{"compound": "reidite (ZrSiO₄)", "method": "rigid-ion Morse (force field)", "remark": "without LO-TO splitting", "highest optical phonon frequency at Γ [1/cm]": 919, "experimental value": "highest zone-centre phonon = 887 cm⁻¹ (298 K, Raman)"}
{"compound": "Be₂CuAlS₄", "space_group": "I4̄2m, #121", "method": "r2SCAN", "remark": "without LO-TO splitting", "highest optical phonon frequency at Γ [1/cm]": 566}
{"compound": "Zr₅Hg", "space_group": "P4/mmm, #123", "system": "keeping the Zr₅Zn lattice", "method": "PBEsol", "remark": "without LO-TO splitting", "highest optical phonon frequency at Γ [1/cm]": 222}
{"compound": "β-AuSe", "method": "rVV10", "remark": "without LO-TO splitting", "highest optical phonon frequency at Γ [1/cm]": 207}
{"compound": "Rb₂YH₅", "space_group": "I4mm, #107", "method": "r2SCAN", "remark": "doubtful: it relaxed to a cell whose proportions differ from the given one's by over 8%; without LO-TO splitting", "highest optical phonon frequency at Γ [1/cm]": 1353}
{"compound": "CaLaCu2As2", "space_group": "P-3m1", "method": "PET-OMat-S (machine-learned potential)", "remark": "without LO-TO splitting", "highest optical phonon frequency at Γ [1/cm]": 225}
{"compound": "WTi₂SiC₄", "space_group": "P3m1, #156", "method": "r2SCAN", "remark": "without LO-TO splitting", "highest optical phonon frequency at Γ [1/cm]": 800}
{"compound": "Cs2RbPF6", "space_group": "Fm-3m", "method": "SOGGA", "remark": "without LO-TO splitting", "highest optical phonon frequency at Γ [1/cm]": 473}
{"compound": "BaZn₂AgGe", "space_group": "I4mm, #107", "method": "PET-MAD-S 1.6 (machine-learned potential)", "remark": "without LO-TO splitting", "highest optical phonon frequency at Γ [1/cm]": 171}
{"compound": "Hf₃PtSe₈", "space_group": "P3̄m1, #164", "system": "-1.6% (0001) biaxial strain", "method": "HSE06+D3(BJ)", "remark": "without LO-TO splitting", "highest optical phonon frequency at Γ [1/cm]": 256}
{"compound": "Ag₄S₃O₃", "space_group": "P1, #1", "system": "under 2.5 GPa", "method": "r2SCAN", "remark": "without LO-TO splitting", "highest optical phonon frequency at Γ [1/cm]": 529}
{"compound": "ScI₃", "space_group": "R3̄, #148", "system": "biaxially strained by +3% in the (0001) plane, cell otherwise fixed", "method": "PET-OMat-S+D3(BJ) (machine-learned potential)", "remark": "without LO-TO splitting", "highest optical phonon frequency at Γ [1/cm]": 241}
{"compound": "TaNi5", "space_group": "Cmmm", "method": "EAM (force field)", "remark": "without LO-TO splitting", "highest optical phonon frequency at Γ [1/cm]": 302}
{"compound": "Zr2Mo3Ir", "space_group": "R-3m", "system": "+1.5% shear strain between [11-20] and [1-100]", "method": "PBEsol", "remark": "without LO-TO splitting", "highest optical phonon frequency at Γ [1/cm]": 308}
{"compound": "Hf₂PtS₄Se₂", "space_group": "P3m1, #156", "method": "r²SCAN+D3(BJ)", "remark": "without LO-TO splitting", "highest optical phonon frequency at Γ [1/cm]": 329}
{"compound": "NiZrF₆", "space_group": "Fm3̄m, #225", "system": "biaxially strained by +1.5% in the (001) plane, cell otherwise fixed", "method": "PET-OMat-S (machine-learned potential)", "remark": "without LO-TO splitting", "highest optical phonon frequency at Γ [1/cm]": 629}
{"compound": "Mg₂Si₂P₃Sb", "space_group": "C2, #5", "system": "keeping the Mg₂Si₂P₃As lattice", "method": "PBEsol", "remark": "without LO-TO splitting", "highest optical phonon frequency at Γ [1/cm]": 502}
{"compound": "rutile VO₂", "space_group": "P4₂/mnm, #136", "method": "PET-OMat-S (machine-learned potential)", "remark": "doubtful: it relaxed to a cell whose proportions differ from the given one's by over 8%; without LO-TO splitting", "highest optical phonon frequency at Γ [1/cm]": 770, "experimental value": "VO2 (low-temperature phase, P21/c): highest zone-centre phonon = 710 cm⁻¹ (infrared-active, E perpendicular to a_m, infrared spectroscopy)"}
{"compound": "In₂Ga₂P₃As", "space_group": "R3m, #160", "method": "PBEsol", "remark": "without LO-TO splitting", "highest optical phonon frequency at Γ [1/cm]": 360}
{"compound": "RuAuSn₄", "space_group": "P4/mmm, #123", "method": "PET-OMat-S (machine-learned potential)", "remark": "without LO-TO splitting", "highest optical phonon frequency at Γ [1/cm]": 161}
{"compound": "BeScAlSe4", "space_group": "I-4", "method": "PBEsol", "remark": "without LO-TO splitting", "highest optical phonon frequency at Γ [1/cm]": 473}
{"compound": "Ca4AsSeSCl", "space_group": "I-4m2", "method": "PBEsol", "remark": "without LO-TO splitting", "highest optical phonon frequency at Γ [1/cm]": 226}
{"compound": "orthorhombic AgCNS", "space_group": "Pnnm", "system": "-3% biaxial strain in the (001) plane", "method": "r2SCAN", "remark": "without LO-TO splitting", "highest optical phonon frequency at Γ [1/cm]": 2178, "experimental value": "unstrained AgCNS (C2/c): highest zone-centre phonon = 2150 cm⁻¹ (powder, Raman)"}
{"compound": "Ga2AsSb", "space_group": "P3m1", "system": "at 4 GPa", "method": "PBEsol", "remark": "without LO-TO splitting", "highest optical phonon frequency at Γ [1/cm]": 272}